DFT results

ordered EuS₀.₅Te₀.₅ (No. 123) by CHGNet 0.3.0 (machine-learned potential) => volume 30.9 Å³ per atom
ordered HfS₀.₅Se₁.₅, 2D form by DFT-r2SCAN => ionization potential 6.08 eV
Zr₃NbN₄ (No. 65), +1.12% shear strain between [001] and [010] by DFT-PBEsol => mean distance to the nearest neighbour 2.248 Å, shortest distance from N to its first shell of neighbours 2.242 Å, longest distance from N to its first shell of neighbours 2.265 Å
RuNi2Si6 (Immm) by PET-OMat-S (machine-learned potential) => shear modulus (Hill average) 45.26 GPa, Young's modulus (Hill average) 124.0 GPa
CoNi₃O₄ (No. 10), +0.75% uniaxial strain along [100] by PBE+U => largest spin moment on one atom 2.618 μB
HfV₂Si₃C₆ (No. 157) by MACE-MPA-0 (machine-learned potential) => lowest optical phonon at the zone centre (negative if imaginary) 100.2 cm⁻¹
EuAu₂Sn (No. 225), +2.4% biaxial strain in the (110) plane by DFT-PBEsol => net magnetic moment 1.70 μB per atom
Al4B3P7 (Cm) by PET-OMat-S+D3(BJ) (machine-learned potential) => formation energy -0.35 eV per atom
WMo₂S₆ (No. 156), +2% uniaxial strain along [11-20], other dimensions held by PBE+D3(BJ) => hole mass (harmonic mean over directions) 0.650 m_e, energy relative to the unstrained cell 4.678 meV/atom, uniaxial stress, positive in tension 4.460 GPa
SrPd₂Ge₂ (No. 139) by optB88-vdW => density of states within about 0.2 eV of the Fermi level 0.569 states/eV per atom
beta-indium monoselenide by PBE+D4+SOC => calculated band gap 0.35 eV [observed: band gap 1.34 eV (as the energy of the lowest free exciton, at 17 K, by optical absorption, on a single crystal)]
CoAsP (No. 4) by DFT-PBE => lattice constant a 5.749 Å, lattice constant b 5.734 Å, lattice constant c 5.813 Å, density 6.315 g/cm³, mean distance to the nearest neighbour 2.270 Å, β of the conventional cell 115.2 °
strontium nitride fluoride (No. 166) by PBE+D2 => mean electron effective mass 0.33 electron masses
ZrWO5 (Pm) by rev-vdW-DF2 => volume 13.6 Å³ per atom
In₂SSe₂ (No. 156) by r2SCAN+D4 (remark: doubtful) => hole mass (harmonic mean over directions) 0.781 m_e
BaZrIn₆ (No. 123), -1% uniaxial strain along [001] by revPBE => density of states within about 0.2 eV of the Fermi level 0.573 states/eV per atom, energy relative to the unstrained cell 0.489 meV/atom, uniaxial stress, positive in tension -0.475 GPa
InTaS₂Se₂ (No. 6) by PBE+D3(BJ) => shortest distance from Ta to its first shell of neighbours 2.403 Å, longest distance from Ta to its first shell of neighbours 2.689 Å
In6MoO12 (R-3) by CHGNet 0.3.0 (machine-learned potential) => lowest optical phonon at the zone centre (negative if imaginary) 19.59 cm⁻¹
LuAuGe (No. 186), +1.5% uniaxial strain along [11-20] by MS2 => volume 19.4 Å³ per atom [observed: unstrained LuAuGe (P63mc): volume 19.68 Å³/atom (diffraction)]
LuIn3 (Pm-3m) by rSCAN => volume 23.6 Å³ per atom [observed: volume 23.59 Å³/atom (diffraction)]
NbMoCSi (R3m), -3.6% biaxial strain in the (11-20) plane by DFT-r2SCAN => strain normal to the (11-20) plane 4.856 %
ordered Ga₀.₂₅Al₀.₇₅N (No. 215), -0.8% biaxial strain in the (001) plane by PBE+D3 => hole mass (harmonic mean over directions) 0.937 m_e
ordered LiTa₀.₅Nb₀.₅O₃ (No. 146) by DFT (LDA) (remark: doubtful) => hole mass (harmonic mean over directions) 3.056 m_e
Mn4SeTe3 (Pmm2), +1.8% shear strain between [100] and [001] by vdW-DF-cx => largest spin moment on one atom 3.819 μB